Computed values

crystal; space group; case; functional; remark; result; experimental value
LaRhSi; P2₁3; Sn_Si, 1 in 8; r2SCAN; -; substitution energy 0.8 eV; -
Ti₃Ru₂Au; P4/mmm; -; r2SCAN; -; mean atomic volume 15 Å^3/atom; -
Fr₂MnCl₄; I4/mmm; neutral Va_Cl (next to 1 Mn), 28-atom cell; HSE06; -; "average outward relaxation of the first-neighbor shell around the defect 0.045 Å; maximum change in position of a host atom 0.100 Å"; -
TaCo₂Ni; R3̄m; (0001)-oriented surface, 6.2 Å film; PBEsol+DMFT; -; "largest paramagnetic-state d-shell local moment at long times 0.475 μB; max. instantaneous d moment 1.498 μB; mass enhancement factor 1.786"; -
Ru₂IrCo; P6̄m2; Pt_Co, 12.5% Pt; HSE03; doubtful: the cells may be in different spin or electronic states, so their differences needn't come from the stated change; "spin polarisation near the Fermi level -1.08 %; total spin magnetic moment of the cell 19.51 μB"; -
Hf₆PdCu; C2/m; Ag_Cu, 1 in 4; BEEF-vdW; -; mean density of states in a window of roughly ±0.4 eV centred on EF 0.889 states/eV per atom; -
KBiSTe; R3m; -; PBEsol; without LO-TO splitting; highest Γ-point phonon frequency 205 cm^-1; -
ZrSn3S7Se; Pm; -; HSE06+D3; doubtful; harmonic average of the effective mass of holes over crystal directions 0.492 m_0; -
Ti₅GaSb₂; I4/mcm; -; r2SCAN; -; mean density of states in a window of roughly ±0.4 eV centred on EF 0.809 states/eV per atom; -
HfTi₃Al₂; P3̄m1; Zr_Ti (14-fold site), 11.1% Zr; r2SCAN; -; "lattice parameter a 4.626 Å; cell length c 5.709 Å; average of the 14 shortest interatomic distances from the doping site 3.009 Å; volume change per atom 2.068 %"; -
MoN; P63/mmc; Fe substituting for Mo (site 2 of 2), 1 in 16; LDA; -; "mean density of states in a window of roughly ±0.4 eV centred on EF 0.531 states/eV per atom; total spin magnetic moment of the cell 0.002 μB; largest local magnetic moment (spin contribution) 0.001 μB"; -
TiNb₂Mo₄Al; R3̄m; (101̄0)-oriented surface, 6.5 Å film; PET-OMat-S (machine-learned potential); -; surface energy γ 2.4 J/m2; -
SrAlSi2; P-3m1; Sn substituting for Al, 25% Sn; r²SCAN+D3(BJ)-ATM; -; mean density of states in a window of roughly ±0.4 eV centred on EF 0.263 states/eV per atom; -
HfAs; Cmcm; (001)-oriented surface, 4.4 Å film; r2SCAN; -; surface energy γ 1.3 J/m2; -
CrB-type scandium monosilicide; Cmcm; (100)-oriented surface, 9.9 Å film; LDA; -; mean density of states in a window of roughly ±0.2 eV centred on EF 0.849 states/eV per atom; -
TaRu₆Al₅; C2/m; Au_Ru (next to 7 Al, 6 Ru and 1 Ta), 1 in 18; BEEF-vdW; doubtful: it includes the strain energy of another functional's geometry; substitution energy 0.3 eV; -
PtTeCl₂; -; neutral Te_Pt in a sheet, 32-atom cell; r²SCAN+D3(BJ)-ATM; -; E_vac − E_CBM 5.2 eV; -
LuAgSn; P63mc; -; HSE06; -; mean density of states in a window of roughly ±0.2 eV centred on EF 0.113 states/eV per atom; -
scheelite-type YVO4; I41/a; Ir substituting for V, 12.5% Ir; HSE06; -; "calculated largest gap near EF 2.702 eV; calculated highest occupied to lowest unoccupied eigenvalue gap 2.702 eV"; undoped YVO4 (zircon, I41/amd): band gap 3.8 eV (single crystal, optical absorption and reflectance)
Ti₄Pd₄Au₃; I4/mmm; -; EAM (force field); doubtful: it relaxed to a cell whose proportions differ from the given one's by over 8%; mean atomic volume 17 Å^3/atom; -
CuAl7; P4/mmm; neutral Al vacancy (site 1 of 4), 32-atom cell; r2SCAN; -; mean density of states in a window of roughly ±0.4 eV centred on EF 0.364 states/eV per atom; -
VSnSSe₃; Pm; -; BEEF-vdW; -; mean atomic volume 25 Å^3/atom; -
CsK₂AsO₄; I4̄2m; -; PBEsol; -; minimum optical phonon frequency ω_min at the Γ point (imaginary modes negative) 39.01 cm^-1; -
LaCoRhPt₃; Imma; -; LDA; not the ground state; "mean density of states in a window of roughly ±0.4 eV centred on EF 1.119 states/eV per atom; spin polarisation near the Fermi level -24.41 %; largest local magnetic moment (spin contribution) 1.169 μB"; -
EuGa; C2/m; (001)-oriented surface, 5.2 Å film; BEEF-vdW; -; calculated bandgap 0.0 eV; -
BaPd₂P₄; I4/mmm; -; HISS+SOC; -; mean atomic volume 20 Å^3/atom; -
BaCaMg₄Bi₄; Cmmm; -; PET-OMAD-S (machine-learned potential); -; heat of formation -0.5 eV per atom; -
Hf₅SSe₉; Cm; -; LDA; doubtful: it includes the strain energy of another functional's geometry; heat of formation -1.4 eV per atom; -
PtTe; R3̄m; Sn_Pt, 7.14% Sn; r²SCAN+D3(BJ); -; mean density of states in a window of roughly ±0.4 eV centred on EF 0.443 states/eV per atom; -
Cu₂Sb₂Se₅; C2/m; two-dimensional structure, 1 layer; rVV10; -; calculated bandgap 0.0 eV; -
Nb₂VWC₃; R3m; (112̄0)-oriented surface, 7.7 Å film; BEEF-vdW; -; work function φ 4.0 eV; -
Ca2HfIr3; P63/mmc; W substituting for Hf, 25% W; PBEsol; -; mean density of states in a window of roughly ±0.4 eV centred on EF 0.634 states/eV per atom; -